First-principles data

Crystal, Space group, Case, Functional, Remark, ω_max(Γ) [1/cm], experiment
Cd5ZnSSe5, R3, -1% biaxial strain in the (0001) plane, HSE06 hybrid DFT, without LO-TO splitting, 273, -
K2NaBi, P63/mmc, -, r2SCAN meta-GGA, without LO-TO splitting, 148, -
α-ZnP2, P43212, +4.5% shear strain between [001] and [100], r2SCAN meta-GGA, without LO-TO splitting, 483, -
IrSbP, P21/c, -, DFT (PBEsol), without LO-TO splitting, 467, -
LuLaN2, R-3m, -, DFT (PBEsol), without LO-TO splitting, 519, -
SrPbS2, R-3m, -, r2SCAN meta-GGA, without LO-TO splitting, 246, -
TiSe2, P63mc, -1.6% biaxial strain in the (0001) plane, rVV10, without LO-TO splitting, 301, -
Hf3C, Immm, on the lattice of Ti3C, MACE-MPA-0 (machine-learned potential), without LO-TO splitting, 700, -
YIr2Ga2, I4/mmm, -, r2SCAN meta-GGA, without LO-TO splitting, 269, -
PtAuGa, P63/mmc, -, DFT (PBEsol), without LO-TO splitting, 197, -
InPbSb2, R-3m, -, DFT (PBEsol), without LO-TO splitting, 107, -
SbRh3, Pm-3m, +2.4% biaxial strain in the (001) plane, HISS, without LO-TO splitting, 253, -
VRuCuZn, F-43m, -, HSE06 hybrid DFT, doubtful; without LO-TO splitting, 227, -
BaYZn4, Immm, on the lattice of CaYZn4, MACE-MPA-0 (machine-learned potential), without LO-TO splitting, 180, -
hexagonal Gd2O3, -, -, DFT (PBEsol), without LO-TO splitting, 470, "Gd2O3 (Ia-3): highest zone-centre phonon = 569 cm⁻¹ (powder, Raman)"
ordered Na0.5K0.5In0.5Ga0.5F3, F-43m, -, r2SCAN meta-GGA, without LO-TO splitting, 539, -
Al2O3, Cmc21, -, r2SCAN meta-GGA, without LO-TO splitting, 1064, "Al2O3 (corundum, R-3c): highest zone-centre phonon = 751 cm⁻¹ (ceramic, Raman backscattering)"
TiCoNiGa, I-4m2, at 4 GPa, PET-OMat-S (machine-learned potential), without LO-TO splitting, 293, -
Sc2RuSn, P4/mmm, -, DFT (PBEsol), without LO-TO splitting, 279, -
fluorite-type PtAl2, Fm-3m, -1.2% uniaxial strain along [001], HSE06 hybrid DFT, without LO-TO splitting, 307, -
Sn2AlTaO6, R-3, -, HSE06 hybrid DFT, without LO-TO splitting, 847, -
CrIn2SbO8, Cmmm, -, r2SCAN meta-GGA, without LO-TO splitting, 777, -
Mn2OSe, I-42d, -, r2SCAN meta-GGA, not the ground state; without LO-TO splitting, 437, -
ordered In0.25Ga0.75P, Pm, -, DFT (PBEsol), without LO-TO splitting, 379, -